According to DFT (LDA), VSi5C6 (P3m1) (spins alternating (10-10) planes) (remark: doubtful: it includes the strain energy of another functional's geometry) has an energy relative to the ferromagnetic start of -1.82 meV per V atom.
According to GW (G₀W₀@PBE), cubic BAs (+2.25% shear strain between [110] and [001]) has a calculated smallest direct gap of 3.811 eV. As measured, unstrained BAs (F-43m) has a smallest direct gap of 4.12 eV (298 K, ellipsometry).
According to DFT (LDA), ScPbPBr2 (P-6m2) has a lowest optical phonon at the zone centre (negative if imaginary) of -100.2 cm⁻¹.
At the DFT-PBE level, SnSiGe2 (R3m) (+3% biaxial strain in the (0001) plane) shows a volume of 27.1 Å³ per atom.
According to DFT-PBE, LiPbN (P42/mmc) (at 1.5 GPa) has a change in volume of -2.432 %.
According to DFT-PBEsol, Ta4WN5 (P-6m2) (+2% uniaxial strain along [0001]) has a volume of 10.6 Å³ per atom.
At the DFT-PBE level, RuCu2 (Fm-3m) (remark: without LO-TO splitting) shows a highest zone-center phonon of 214 cm⁻¹.
According to DFT-r2SCAN, SrCd4La (F-43m) (remark: doubtful: it includes the strain energy of another functional's geometry) has a formation energy of -0.35 eV per atom.
According to DFT-PBE, MnFeNi6 (P4/mmm) (+0.5% biaxial strain in the (001) plane) has a volume of 11.5 Å³ per atom.
According to PET-MAD-S 1.6 (machine-learned potential), diamond-cubic Ge (Fd-3m) has a volume of 23.0 Å³ per atom. As measured, it has a volume of 22.64 Å³/atom (298 K, diffraction).
According to MACE-MPA-0 (machine-learned potential), HfZrGe2S8 (P2) has a volume of 28.1 Å³ per atom.
According to DFT (LDA), CdZn6O7 (Imm2) (on the lattice of MgZn6O7) has a hole mass (harmonic mean over directions) of 0.378 m_e.